{"formula": "bare α-Al2O3(1-102)", "case": "surface O atom (bonded to H and 3 Al; donating an H bond to Br; 0.1 Å above the adsorbate-free surface's top heavy atom) beside reacted HBr (split into Br (on Al) and H (on O)), coverage 0.82 per nm²", "xc": "HSE06 ΔSCF on r²SCAN+rVV10 geometries", "remark": "its lab check passed, but had no case like this; other products may be lower", "E_B(O 1s) (adsorbate-free surface E_vac = 0, calibrated to one experimental line) [eV]": 537.63, "O 1s binding energy shift relative to the substrate peak [eV]": 1.72}
{"formula": "α-cristobalite SiO2(101) surface with 4.9 single silanol groups/nm²", "case": "reaction O-AlMe2* + tBuOH → O-AlMe(OtBu)* + CH4 (co-reactant's ligand exchange; following O-H* + AlMe3 → O-AlMe2* + CH4; the grafted Al is bonded to one O and one OH of the surface), computational cell spanning 1.63 nm^2", "xc": "r²SCAN+rVV10", "remark": "this method missed its lab check on barriers", "E_act (adsorbed reactants → TS) [eV]": 0.80, "energy of the activated complex with the isolated reactants taken as zero [eV]": -0.38, "activation barrier for the reverse reaction, starting from the adsorbed products [eV]": 1.11}
{"formula": "3-atom Au cluster on β-Si3N4(10-10) with 4.5 NH2 and 4.5 NH per nm²", "case": "without surface reaction", "xc": "GGA-PBEsol", "remark": "the same calculation in r2SCAN+rVV10 missed its lab check; may include a change of the surface itself", "energy of the non-flat (heaped or upright) geometry referenced to the flat-lying geometry [eV]": 0.66}
{"formula": "CaNiIn4", "sg": "Cmcm", "experiment": "a = 4.401, b = 16.549, c = 7.294 Å (diffraction, on the paper's own axes)", "xc": "r²SCAN", "unit-cell edge length a [angstrom]": 4.4065, "unit cell dimension b [angstrom]": 16.6462, "cell parameter along the c axis [angstrom]": 7.3247}
{"formula": "amorphous Ga-Zn mixed oxide with a molar Ga-to-Zn ratio of 1:2", "case": "O atom (bonded to 4 Zn; 3.53 Å from the defect) at an O vacancy (charge +2; the missing O was bonded to 2 Ga and 2 Zn; nearest metals Zn at 2.1 Å, Ga at 2.5 Å, Ga at 2.6 Å, Ga at 2.6 Å and Zn at 2.7 Å)", "xc": "r²SCAN", "remark": "not checked against measurements; a learned potential made the glass; without the cell's charged background, about 0.2 eV higher per unit of positive charge; with the core hole its sign may differ", "initial-state ΔBE(O 1s) vs. the O mean in the defect-free film [eV]": 0.08, "O 1s BE shift (initial state only, same atom, defective minus pristine) [eV]": 0.15}
{"formula": "2H-tungsten diselenide", "case": "(Cl_Se–O_Se) defect complex, 2H polytype, at the measured lattice, charge 0, Cs symmetry, atom: the defect's Cl, with 3 W and 1 O as neighbours", "xc": "r²SCAN", "maximum eigenvalue of the atom's 3×3 on-site Hessian block (all other atoms frozen) [eV/Å²]": 9.94, "on-site force constant along the intermediate principal axis (all other atoms fixed) [eV/Å²]": 7.54, "smallest eigenvalue of the on-site force-constant matrix with all other atoms held fixed [eV/Å²]": 2.96}
{"formula": "Si(100)-(2×1), with one H on each dimer atom", "case": "band of the C-C stretch of CH bonded to two C (mixed with the bend of CH bonded to two C; the highest in wavenumber of 4 such; 2 modes per cell) at the reacting site after the step Si-H* + SiPh(OMe)3 → Si-SiPh(OMe)2* + MeOH, 1.2 nm² cell", "xc": "rev-vdW-DF2", "remark": "the product may have lower forms", "intensity-weighted band centre (harmonic) [cm-1]": 1581}
{"formula": "HCOOH* dissociation to CHOH* + O* on CO/Mo(110) with 10.7 CO species/nm²", "case": "periodic surface cell of 1.12 square nanometres", "xc": "optB88-vdW//rev-vdW-DF2", "remark": "not checked against measurements", "reaction energy with each species adsorbed separately [eV]": -0.42}
{"formula": "wurtzite GaN", "sg": "P63mc", "case": "Be on Ga's site next to Be on Ga's site, charge -1, spin 1/2, about Cs symmetry, nucleus: Ga with 4 N at 1.93 to 1.96 Å, 1.94 Å from the atom with the most spin, mean of 2 alike", "xc": "HSE", "nuclear quadrupole coupling constant (NQCC) of gallium-69 [MHz]": 11.0, "quadrupolar asymmetry parameter η_Q": 0.75, "Voronoi atomic spin population ρ [electrons]": -0.004, "s-orbital spin population in the atom's PAW sphere [electrons]": -0.006, "p-orbital spin population in the atom's PAW sphere [electrons]": -0.011, "N_d↑ − N_d↓ in the atom's PAW sphere [electrons]": 0.009}
{"formula": "a shorted capacitor of polar (Pca21) Hf0.5Zr0.5O2 (001) on Ti-ended TiN(111) and under Ta(110)", "case": "8 cation planes thick, ordered alloy, rock-salt TiN and bcc Ta strained to fit the film, abrupt single-domain model, polarization counted from cubic fluorite", "xc": "r²SCAN+rVV10", "remark": "not checked against measurements", "difference in average electron barrier height of the two interfaces (polarization up minus down) [eV]": 0.64, "[E(P↑) − E(P↓)]/A [J/m²]": -0.27, "top-electrode voltage that equalises the energies of the two polarisation states (to first order) [V]": 0.25}
{"formula": "added Ca atom in a-SiCN:H (H content 21 at.%)", "case": "q = +2, E_F = E_g/2 above the VBM, average of the lowest-energy sites of all cells", "xc": "r²SCAN+rVV10 on r²SCAN geometries", "remark": "not checked against measurements; the glass is a bond-switching model; the guest binds to a flaw of the glass in some cells; the glass settled further in some cells", "solution energy relative to bulk Ca [eV]": -2.00, "dissolution energy with respect to a free Ca atom [eV]": -4.23}
{"formula": "atomic Ru adsorbed on Al/Ru-terminated RuAl(110)", "xc": "rev-vdW-DF2", "net Bader charge of the adsorbate [e]": -0.73, "adsorption-induced work function shift Δφ for a surface area of 1.01 nm² per adsorbate [eV]": -0.24, "highest unscaled harmonic adsorbate frequency ω_max [cm-1]": 206}
{"formula": "TaC", "sg": "Fm-3m", "case": "free-standing 1.79 nm thick (100) film, 8 atomic layers, 300 K, current along [011]", "xc": "r²SCAN", "remark": "not checked against measurements", "ballistic conductance per unit width for a Fermi level shift of -0.2 eV [G₀/nm]": 22.0, "ballistic conductance per unit width for a Fermi level shift of -0.1 eV [G₀/nm]": 22.9, "ballistic conductance per unit width for a Fermi level shift of +0.1 eV [G₀/nm]": 25.2, "ballistic conductance per unit width for a Fermi level shift of +0.2 eV [G₀/nm]": 26.1}
{"formula": "amorphous In-Ga mixed oxide with a molar In-to-Ga ratio of 1:5", "case": "Ga atom (with a share of the trapped electrons; neighbours O at 1.90, 1.92 and 1.98 Å; nearest metal Ga at 2.54 Å; 2.54 Å from the defect) at interstitial H (charge -1; as a hydroxyl; nearest metals Ga at 2.4 Å, Ga at 2.5 Å, Ga at 2.5 Å, Ga at 2.7 Å and Ga at 2.8 Å)", "xc": "r²SCAN ΔSCF", "remark": "not checked against measurements; a learned potential made the glass; metals trap two of the electrons, and in HSE06 such forms are almost never as stable as charge +1; without the cell's charged background, about 0.2 eV higher per unit of positive charge", "ΔE_B(Ga 2p) with respect to the pristine-film Ga average [eV]": -0.37}
{"formula": "Pt(111)-adsorbed Si(CH3)(OC(CH3)(CHC(CH3)(O)))", "xc": "rev-vdW-DF2", "shortest adsorbate-to-substrate Si–Pt bond distance [angstrom]": 2.32, "shortest adsorbate-to-substrate C–Pt bond distance [angstrom]": 2.11, "shortest adsorbate-to-substrate O–Pt bond distance [angstrom]": 2.20, "C-Si bond length of the adsorbed species [angstrom]": 1.87, "Si-O bond length of the adsorbed species [angstrom]": 1.67, "maximum O-C bond length within the adsorbate [angstrom]": 1.41}
{"formula": "H-terminated 4H-SiC(0001) (one H per surface Si atom)", "case": "etch step (*C)3Si• + COF2(g) → (*C)3SiF + COF(g) (the dangling bond taking F from COF2), lateral cell size: 0.98 nm²", "xc": "r²SCAN+rVV10", "remark": "on the hexagonally stacked one of this polytype's two terraces; charges from the smooth valence density", "net Bader charge on the Si atom involved in the reaction at the transition state [e]": 2.46, "net Bader charge on the C atom involved in the reaction at the transition state [e]": 2.06, "net Bader charge on the F atom involved in the reaction at the transition state [e]": -0.65}
{"formula": "a-HfO2 surface with an areal OH density of 6.7 × 10¹⁴ cm⁻²", "case": "reaction O-TiCl3* + H2O → O-TiCl2(OH)* + HCl (co-reactant's ligand exchange; following O-H* + TiCl4 → O-TiCl3* + HCl; the grafted Ti is bonded to one O and one OH of the surface), computational cell spanning 1.19 nm^2", "xc": "RPBE//r²SCAN+rVV10", "remark": "not checked against measurements; one patch of a glass that a learned potential made", "E_ads before reaction (negative = bound) [eV]": -0.18, "reaction energy from separated reactants to separated products [eV]": 0.03, "reaction energy ΔE_r before product desorption, referenced to the separated reactants [eV]": -0.01, "energy change on desorption of the product molecule (adsorbed → gas) [eV]": 0.03}
{"formula": "amorphous Ga-Zn mixed oxide with a molar Ga-to-Zn ratio of 5:1", "case": "Ga atom (bonded to 4 O; 2.66 Å from the defect) at interstitial H (charge -1; as a hydroxyl; nearest metals Ga at 2.2 Å, Zn at 2.5 Å, Ga at 2.5 Å, Ga at 2.7 Å and Ga at 3.1 Å)", "xc": "LAK on r²SCAN geometries", "remark": "such values missed their lab check; a learned potential made the glass; metals trap two of the electrons; includes a lasting rearrangement of the glass", "⁷¹Ga quadrupolar coupling constant C_Q [MHz]": 16.0}
{"formula": "tetragonal (P42/nmc) phase of HfO2 doped with Nd on 6.25% of cation sites, with 1.56% of the O sites vacant for charge compensation", "case": "+2% biaxial strain relative to the polar phase's (111) plane, lowest-energy orientation for this phase, one Hf30Nd2O63 SQS cell", "xc": "r²SCAN", "remark": "the same calculation in r2SCAN+rVV10 missed its lab check; the tetragonal cell is distorted, and is tetragonal only on average", "energy relative to the polar o-phase (Pca2_1) film [meV per formula unit]": 10.8}
{"formula": "amorphous In-Ga mixed oxide with a molar In-to-Ga ratio of 2:1", "case": "In atom (neighbours O at 2.04, 2.13, 2.24, 2.27 and 2.30 Å; H at 1.84 Å; nearest metal In at 3.18 Å; 1.84 Å from the defect) at interstitial H (charge -1; as H on metal; nearest metals In at 1.8 Å, In at 2.0 Å, Ga at 2.7 Å, In at 3.5 Å and In at 3.6 Å)", "xc": "r²SCAN", "remark": "such values missed their lab check, which had only other elements; a learned potential made the glass; usually not the lowest form at this charge; includes a lasting rearrangement of the glass", "C_Q(¹¹⁵In) [MHz]": -262, "η_Q": 0.80}
{"formula": "a Si dangling bond (backed by two Si and one O) with added O near the interface of Al2O3 on Si(001)", "case": "0.6 Å into the Si from interface 2, the lower (001) face of Si against Al2O3", "xc": "HSE", "remark": "one site in one model; the site was built around H, so may be tight; a lower structure may be missing; the passivant also bonds to other atoms; not checked against measurements", "binding energy E_b referenced to an isolated O atom, positive for a bound state, with the defect charge unchanged at -1 [eV]": 7.53, "binding energy referenced to a single O atom in vacuum (p-type limit with E_F at the Si VBM, positive for exothermic binding) [eV]": 6.72, "E_bind (isolated O atom reference, E_F = E_V + E_g/2 of Si, > 0 if bound) [eV]": 7.53, "energy required to remove O as a free atom with E_F at the bottom of the Si conduction band [eV]": 7.53}
{"formula": "O vacancy filled by one H in amorphous In-Sn-Zn oxide, In:Sn:Zn atomic ratio 3:1:2", "case": "electron chemical potential at the CBM, 12 sampled sites that can bind excess electrons", "xc": "DD-PBE0", "remark": "a learned potential made the glass; not checked against measurements", "site fraction with stable q = +1 [%]": 100}
{"formula": "non-crystalline In–Ga–Zn oxide with [In]:[Ga]:[Zn] = 1:2:1", "case": "O atom (bonded to 1 Ga and 3 Zn at 1.85 to 2.21 Å), defect-free quenched configuration #8", "xc": "HSE06 on r²SCAN geometries", "remark": "such values missed their lab check; a learned potential made the glass", "¹⁷O quadrupole coupling C_Q (eQV_zz/h) [MHz]": -2.99}
{"formula": "rhombohedral lanthanum aluminate", "case": "Ge_La center, atoms exchanged with reservoirs of the pure elements", "xc": "r²SCAN with HSE06 band edges", "remark": "not checked against measurements", "energy of defect formation with the Fermi level at the gap centre [eV]": 7.81, "stable charge state q at midgap E_F [e]": -1}